Formula, Symmetry, Functional, Remark, V/N [Å^3/atom], experiment
CuNi₄Pt₅, #123, DFT (r2SCAN), -, 13.2, -
Bi₄ZnRh, #123, r²SCAN+SOC, -, 26.8, -
Ni₄NbTi₃, #107, hybrid DFT (HSE06), -, 13.5, -
Al₃CuNiCo, #99, DFT (PBEsol), -, 11.9, -
Al₂CuNi₃Hf₂, #156, PET-OMat-S (machine-learned potential), -, 14.6, -
Mg3Y2Cu2, Cmmm, DFT (LDA), -, 20.9, -
Sb₂Te₃, #12, r²SCAN+D3(BJ), -, 32.8, Sb2Te3 (R-3m): volume 31.24 Å³/atom (diffraction)
AlTa₂, #140, DFT (r2SCAN), -, 17.1, -
ordered Al₀.₆₂₅In₀.₃₇₅, #38, DFT (PBEsol), -, 20.7, -
LaPt, Cmcm, DFT (r2SCAN), -, 25.3, -
Cu₂HfSc₃, #99, DFT (r2SCAN), -, 19.3, -
ordered Hf₀.₅Zr₀.₅Se₀.₂₅S₀.₇₅Te, #8, r²SCAN+D3(BJ), -, 26.8, -
CuPdBaSi, #160, DFT (r2SCAN), -, 22.2, -
Co₆TiTa, #25, SevenNet-0 (machine-learned potential), doubtful: it relaxed to a cell whose proportions differ from the given one's by over 8%, 11.8, -
CuPt₂W, #65, optPBE-vdW, -, 14.9, -
ordered Sn₀.₇₅Ge₀.₂₅Te₀.₃₇₅Se₀.₆₂₅, #139, SG4, -, 26.4, -